Simulation summary

Calculations on GaMnMg (space group P21/m) with r²SCAN yield a ΔEf of -0.16 eV per atom.
With r²SCAN+D4, we obtain for S2O3Cl4 (space group P-1) a ΔEf of -0.70 eV per atom.
Calculations on NaEuPO4 (space group Ama2) with r²SCAN yield a ΔEf of -2.79 eV per atom.
With r²SCAN, we obtain for BiRb3F6 (space group P-31c) a ΔEf of -2.75 eV per atom.
With r²SCAN+rVV10, we obtain for TaLaN2S (space group P3m1) a ΔEf of -1.56 eV per atom.
With r²SCAN, we obtain for KAg2TaS4 (space group I-42m) a ΔEf of -0.87 eV per atom.
Calculations on CdNaCsTe2 (space group Cccm) with HSEsol yield a ΔEf of -0.96 eV per atom.
With r²SCAN+U+rVV10, we obtain for rubidium cobalt trichloride (space group Pm-3m) a ΔEf of -1.55 eV per atom.
With r²SCAN, we obtain for MgNaCsI4 (space group I222) a ΔEf of -1.45 eV per atom.
Calculations on K3RbS2 (space group Pn-3m) with r²SCAN yield a ΔEf of -1.24 eV per atom.
With r²SCANh, we obtain for strontium iodide (space group Fm-3m) a ΔEf of -1.95 eV per atom. Measurements on SrI2 (Pbca) find a formation enthalpy of -562 kJ/mol (quoted from a thermochemical compilation).
With r²SCAN+D4, we obtain for Ge2H2O3 (space group Fd-3m) a ΔEf of -1.11 eV per atom.
With r²SCAN+rVV10, we obtain for potassium amide (space group P21/m) a ΔEf of -0.45 eV per atom. In the lab, it shows a formation enthalpy of -128.9 kJ/mol (single crystal, 298 K).
With r²SCAN, we obtain for Ti3O2F5 (space group Immm) a ΔEf of -3.45 eV per atom.
Calculations on FeMoS3O12 (space group R-3) with HSE06 yield a ΔEf of -1.51 eV per atom.
With r²SCAN+rVV10, we obtain for BaBi2O4Cl (space group P4/mmm) a ΔEf of -1.67 eV per atom.
With r²SCAN, we obtain for Ti4WMoGa2 (space group P4/mmm) a ΔEf of -0.34 eV per atom.
Calculations on PdS2Br6 (space group C2) with r²SCAN+rVV10 yield a ΔEf of -0.11 eV per atom.
With HSE06+D3, we obtain for ZnGa2Se4 (space group Fd-3m) a ΔEf of -0.65 eV per atom.
Calculations on FeNb4Ge (space group P4/mcc) with r²SCAN yield a ΔEf of -0.17 eV per atom.
With r²SCAN, we obtain for LuKO2 (space group P63/mmc) a ΔEf of -3.01 eV per atom.
Calculations on SnRuTi2 (space group F-43m) with PBE yield a ΔEf of -0.36 eV per atom.
With PBE+U, we obtain for LiNiVO4 (space group Imma) a ΔEf of -2.11 eV per atom.
Calculations on Mn3SiO5 (space group C2/m) with r²SCAN+U yield a ΔEf of -2.22 eV per atom.
Calculations on TiGdRbO4 (space group P4/nmm) with PBE yield a ΔEf of -2.92 eV per atom.
With PBE, we obtain for FeSr2O3Br (space group P4/nmm) a ΔEf of -2.20 eV per atom.
Calculations on cesium hexabromobismuthate(III) (space group I4/m) with r²SCAN+rVV10 yield a ΔEf of -1.57 eV per atom.
With r²SCAN, we obtain for Ti3RhCu (space group I4mm) a ΔEf of -0.39 eV per atom.
With r²SCAN+rVV10, we obtain for Tl3Cl5 (space group P-42m) a ΔEf of -0.97 eV per atom.
With r²SCAN, we obtain for LaRuC2 (space group Cmcm) a ΔEf of -0.27 eV per atom.
With r²SCAN+U, we obtain for CrSbO3 (space group Pnma) a ΔEf of -1.74 eV per atom.
With PBE, we obtain for Ag2Mg2Ba (space group P4/nmm) a ΔEf of -0.22 eV per atom.